Computed values

crystal; symmetry; case; functional; remark; work function φ [eV]; measured
GeSb2SeTe3; R3m; atomically thin sheet, thickness of 2 layers; rev-vdW-DF2; doubtful; 5.37; -
2H-TaS2; P63/mmc; atomically thin sheet, thickness of 3 layers; PBE+D3(BJ); -; 5.96; TaS2 (P63/mmc): work function 5.6 eV
Fe2Ni3; -; slab cut parallel to the (100) plane, around 7 Å thick, {211} surface in the parent cubic setting, substitutional Co on the outermost Ni sites; r2SCAN; -; 4.30; -
PtNiSi2; -; (010) film, about 12 Å thick (on the ordered crystal's own axes), with Ir for the outermost Pt; r2SCAN; -; 4.81; -
VMoC; I-4m2; (100) surface, 8.3 Å film; PBEsol; -; 4.36; -
Mg; R-3m; (10-11) surface, 11.0 Å film; LDA; -; 3.27; Mg (phase not stated): work function 3.66 eV (relatively uncertain value, photoemission)
ordered PtGe0.5Si0.5; Pmma; (100) surface plane, 7.5-Å-thick slab; WC; -; 5.01; -
Ti2Cu; I4/mmm; (001) surface plane, 21.2-Å-thick slab; r2SCAN; -; 3.97; -
Ti2Pt2GeSi; R3m; (11-20) surface, 6.2 Å film; LDA; -; 4.25; -
ZrTaNb2N4; P3m1; (11-20) surface plane, 4.5-Å-thick slab; PBEsol; -; 3.94; -
α-Ca; -; (110) surface plane, 17.4-Å-thick slab; r2SCAN; -; 2.87; Ca (Fm-3m): work function 2.9 eV (approximate)
ordered In0.25Al0.75As; I4/mmm; (100) surface plane, 8.1-Å-thick slab; LDA; -; 4.85; -
TiMoSi4; F222; (110) surface, 6.1 Å film; rVV10; -; 4.41; -
BeTiCTe; R3m; (11-20) surface plane, 10.0-Å-thick slab; PBEsol; doubtful: the cells may differ in a second way, such as a distortion that only some of them made, so their differences needn't come from the stated change; 4.66; -
AuCuSn2; Imm2; (010) surface plane, 15.7-Å-thick slab; PBE; -; 4.47; -
AgCuAl; P3m1; (11-20) surface plane, 7.0-Å-thick slab; RPBE; -; 4.03; -
WMoTe4; Pmn21; sheet, 1 layer; LDA; -; 4.60; -
Co; Fm-3m; (111) surface, 4.1 Å film; LDA; -; 5.33; Co (fcc, Fm-3m): work function 5 eV
MoPBr; -; neutral P-on-Br antisite defect in a sheet, supercell size: 36 atoms; PBE; doubtful; 3.70; -
PdSe2; Pa-3; (110) surface plane, 4.4-Å-thick slab; LDA; -; 5.20; PdSe2 (puckered pentagonal layered, Pbca): work function 4.88 eV (film, 20 layers, Kelvin probe force microscopy)
ScInN2; R-3m; (11-20) surface, 4.9 Å film; PBE; -; 3.93; -
AgPt3Au2; C2; (100) surface plane, 4.6-Å-thick slab; PBEsol; -; 5.49; -
HfVTe4; P2/m; atomically thin sheet, 1 layer thick; rev-vdW-DF2; -; 5.06; -
LaPd2As2; I4/mmm; (100) surface, 10.6 Å film; PBE; -; 3.76; -
TiVO4; Cmmm; (010) surface plane, 13.2-Å-thick slab; PBEsol; -; 5.36; -
NiGe; -; slab cut parallel to the (001) plane, around 9 angstroms thick, outermost germanium swapped out for aluminum; PBE; -; 4.03; -
CoPd; P-3m1; (10-10) surface, 6.8 Å film; LDA; -; 5.37; -
ScAuGe; P63mc; (11-20) surface plane, 4.3-Å-thick slab; r2SCAN+SOC; doubtful: the cells may differ in a second way, such as a distortion that only some of them made, so their differences needn't come from the stated change; 4.29; -
HfNbO4; I41/a; (001) surface plane, 5.2-Å-thick slab; r2SCAN; -; 3.66; -
C; R-3m; atomically thin sheet, thickness of 2 layers; SCAN; doubtful; 4.30; C (P63/mmc): work function 4.8 eV (film, 7 layers, Kelvin probe force microscopy in ultra-high vacuum)
HfTaC2; R-3m; (11-20) surface plane, 4.8-Å-thick slab; PBE; -; 3.54; -
B2AsSb; R3m; (11-20) surface, 5.3 Å film; RPBE; -; 5.04; -